CN<sub>5</sub>Ti<sub>6</sub> (No. 12) (+3% biaxial strain in the (001) plane) was studied in PBEsol, where its calculated band gap equals 0.00 eV.

ordered AlAs<sub>0.5</sub>Sb<sub>0.5</sub> (No. 115) was studied in GW (G₀W₀@PBE), where its calculated band gap equals 1.12 eV.

CaClF (No. 194) (-0.75% uniaxial strain along [1-100]) was studied in r2SCAN, where its calculated band gap equals 6.21 eV.

zinc-blende Si<sub>0.5</sub>Ge<sub>0.5</sub> (+5.4% shear strain between [110] and [001]) was studied in PBE0, where its calculated band gap equals 1.45 eV. In experiments on Si0.5Ge0.5 (alloy, amorphous), the optical gap is 1.45 eV (film, hydrogenated a-Si,Ge:H, about 50 at.% Ge, glow discharge, Tauc plot).

Within B3LYP, indium gallium aluminum antimonide (InGaAlSb<sub>3</sub>) (No. 44) (+1% biaxial strain in the (100) plane) is found to have a calculated band gap of 1.04 eV.

α-GaN was studied in GW (G₀W₀@PBE), where its calculated band gap equals 3.13 eV. When GaN (P63mc) is measured, the band gap is 3.4 eV (wurtzite, optical).

ordered Ge<sub>0.75</sub>Si<sub>0.25</sub> (No. 31) (+0.75% uniaxial strain along [001]) was studied in LDA, where its calculated band gap equals 0.15 eV.

ClI<sub>2</sub>Na<sub>3</sub> (No. 164) (-1.5% biaxial strain in the (0001) plane) was studied in GW (G₀W₀@LDA), where its calculated band gap equals 5.14 eV.

Within r2SCAN, Al<sub>3</sub>STe<sub>2</sub> (No. 139) (at 3 GPa) is found to have a calculated band gap of 0.00 eV.

Within HSE06, LaLu<sub>2</sub>O<sub>6</sub>Sb (No. 155) is found to have a calculated band gap of 1.83 eV.

Within r2SCAN, ordered MgS<sub>0.5</sub>Se<sub>0.5</sub> (No. 160) is found to have a calculated band gap of 3.41 eV.

Within r2SCAN, tantalum tungsten molybdenum nitride (Ta<sub>3</sub>WMo<sub>4</sub>N<sub>4</sub>) (No. 99) (+0.75% biaxial strain in the (001) plane) is found to have a calculated band gap of 0.00 eV.

Within PBE, a 2D sheet of FeCoTe₂ (remark: doubtful) is found to have a calculated band gap of 0.00 eV.

Within PBE, intermetallic NbMo (No. 221) (on the lattice of WMo) is found to have a calculated band gap of 0.00 eV.

yttrium selenide (YSe) (No. 225) (on the lattice of YTe) was studied in LDA, where its calculated band gap equals 0.00 eV.

Within WC, chalcopyrite CuInSe<sub>2</sub> (No. 122) (-1% biaxial strain in the (001) plane) is found to have a calculated band gap of 0.00 eV. Measurements on unstrained CuInSe2 (chalcopyrite, I-42d) find a band gap of 0.99 eV.